{"compound": "tetragonal LiCu2P2", "space_group": "I4/mmm, No. 139", "method": "SevenNet-l3i5 (machine-learned potential)", "volume [Å3/atom]": 14, "experiment": "volume 14.43 Å³/atom (diffraction)"}
{"compound": "zinc-blende ZnSe", "method": "DFT-PBE", "volume [Å3/atom]": 24, "experiment": "volume 22.55 Å³/atom (diffraction)"}
{"compound": "trigonal TiMo3C3N", "space_group": "P3m1, No. 156", "method": "DFT-PBEsol", "volume [Å3/atom]": 10}
{"compound": "α-titanium(III) oxide", "method": "DFT-PBEsol", "volume [Å3/atom]": 10, "experiment": "volume 10.44 Å³/atom (diffraction)"}